DFT results

Within GGA-PBEsol, ordered Ta0.5Nb0.5W [P2/m, #10] is found to have a lattice constant a of 2.772 Å, a lattice constant b of 4.527 Å, a lattice constant c of 5.327 Å, a density of 16.18 g/cm³ and a mean distance to the nearest neighbour of 2.771 Å.

Within r²SCAN, Cu2Sb3Sn [Amm2] (at 1.5 GPa) (remark: doubtful) is found to have a lattice constant a of 5.217 Å, a lattice constant b of 3.271 Å, a density of 7.509 g/cm³ and a mean distance from the Sb site to its first shell of neighbours of 3.200 Å.

Sn2SSe2Te [P3m1, #156] was studied in PBE+D3(BJ), where its lattice constant a equals 3.824 Å, its lattice constant c equals 12.25 Å, its density equals 5.939 g/cm³, its mean distance to the nearest neighbour equals 2.773 Å, its shortest distance from S to its first shell of neighbours equals 2.639 Å and its longest distance from S to its first shell of neighbours equals 2.639 Å.

Within GGA-PBEsol, ScZrTaV [Pmm2, #25] is found to have a lattice constant a of 3.358 Å, a lattice constant b of 4.469 Å, a lattice constant c of 4.926 Å, a density of 8.268 g/cm³ and a mean distance to the nearest neighbour of 2.837 Å.

Within GGA-PBE, rutile SnO2 (+1.5% biaxial strain in the (001) plane) is found to have a lattice constant a of 4.893 Å, a lattice constant c of 3.207 Å, a density of 6.520 g/cm³, a mean distance to the nearest neighbour of 2.087 Å, a shortest distance from O to its first shell of neighbours of 2.087 Å and a longest distance from O to its first shell of neighbours of 2.124 Å. In experiments on unstrained SnO2 (P42/mnm), a = 4.74, c = 3.187 Å (powder, room-temperature XRD) and the density is 7 g/cm³ (288 to 298 K).

Within GGA-PBE, BeZnO2 [P3m1, #156] (+1.5% biaxial strain in the (0001) plane) is found to have a lattice constant a of 3.016 Å, a lattice constant c of 4.974 Å, a density of 4.509 g/cm³, a mean distance to the nearest neighbour of 1.740 Å, a shortest distance from Be to its first shell of neighbours of 1.594 Å and a longest distance from Be to its first shell of neighbours of 1.818 Å.

B1 NaF (at 6 GPa) was studied in r²SCAN, where its lattice constant a equals 4.445 Å, its density equals 3.175 g/cm³, its mean distance to the nearest neighbour equals 2.223 Å, its shortest distance from F to its first shell of neighbours equals 2.223 Å, its longest distance from F to its first shell of neighbours equals 2.223 Å and its change in volume equals -8.681 %. Experimentally, NaF (Fm-3m) at ambient pressure has a density of 2.79 g/cm³ (293 K). Experimentally, NaF (NaCl type, Fm-3m) at ambient pressure has a = 4.6 Å (derived from density with Avogadro number 6.2e23, from measured density).

Within GGA-PBE, wurtzite ZnO (-1.2% uniaxial strain along [0001]) is found to have a lattice constant a of 3.300 Å, a lattice constant c of 5.242 Å, a density of 5.468 g/cm³, a mean distance to the nearest neighbour of 2.001 Å, a shortest distance from O to its first shell of neighbours of 2.001 Å and a longest distance from O to its first shell of neighbours of 2.008 Å. Experiment gives unstrained ZnO (P63mc) a = 3.25, c = 5.2 Å and a density of 5.6 g/cm³ (pigment).

rhombohedral Cr2Se3 was studied in GGA-PBE, where its lattice constant a equals 6.344 Å, its lattice constant c equals 17.62 Å, its density equals 5.531 g/cm³, its mean distance to the nearest neighbour equals 2.523 Å, its shortest distance from Cr to its first shell of neighbours equals 2.518 Å and its longest distance from Cr to its first shell of neighbours equals 2.571 Å. In experiments on it, a = 6.25, c = 17.28 Å (diffraction). In experiments on Cr2Se3 (M (monoclinic, I2/m), C2/m), the density is 5.84 g/cm³ (X-ray density).

Within GGA-PBE, SiCO4 [C2221, #20] (at 15 GPa) is found to have a lattice constant a of 5.995 Å, a lattice constant b of 6.015 Å, a lattice constant c of 5.860 Å, a density of 3.272 g/cm³, a mean distance to the nearest neighbour of 1.422 Å and a shortest distance from C to its first shell of neighbours of 1.378 Å.

BiNbO4 [P-4m2, #115] was studied in GGA-PBEsol, where its lattice constant a equals 3.575 Å, its lattice constant c equals 5.761 Å, its density equals 8.253 g/cm³, its mean distance to the nearest neighbour equals 2.121 Å and its shortest distance from Bi to another atom equals 2.250 Å. Experimentally, BiNbO4 (phase not stated) has a density of 7.297 g/cm³ (from XRD lattice parameters).

Within GGA-PBE, Sc2H3P3O9 [P63/m, #176] (+1.2% biaxial strain in the (0001) plane) is found to have a lattice constant a of 8.645 Å, a lattice constant c of 7.783 Å, a density of 2.175 g/cm³, a mean distance to the nearest neighbour of 1.551 Å, a shortest distance from O to its first shell of neighbours of 1.532 Å and a longest distance from O to its first shell of neighbours of 1.556 Å. Measurements on unstrained Sc2H3P3O9 (P63/m) find a = 8.306, c = 7.697 Å (293 K, diffraction).

Within GGA-PBEsol, Pb2TeSeO6 [Pm, #6] (-3% uniaxial strain along [010]) is found to have a lattice constant a of 4.478 Å, a lattice constant b of 5.503 Å, a lattice constant c of 6.708 Å, a density of 7.450 g/cm³, a mean distance to the nearest neighbour of 1.942 Å and a shortest distance from O to its first shell of neighbours of 1.705 Å.

As2Sb2Se3Te3 [Cm, #8] (at 4.5 GPa) was studied in PBE+D3(BJ), where its lattice constant a equals 18.41 Å, its lattice constant b equals 3.946 Å, its lattice constant c equals 6.832 Å, its density equals 6.831 g/cm³, its mean distance to the nearest neighbour equals 2.752 Å and its mean distance from the As site to its 6 nearest neighbours equals 2.815 Å.

Within PBE+U, La3Fe5HfO14 [P321] is found to have a lattice constant a of 8.343 Å and a lattice constant c of 5.294 Å.

InVSe4 [P21/c, #14] (no spin) was studied in GGA-PBEsol, where its lattice constant a equals 6.289 Å, its lattice constant b equals 6.313 Å, its lattice constant c equals 6.313 Å, its density equals 6.382 g/cm³ and its mean distance to the nearest neighbour equals 2.480 Å.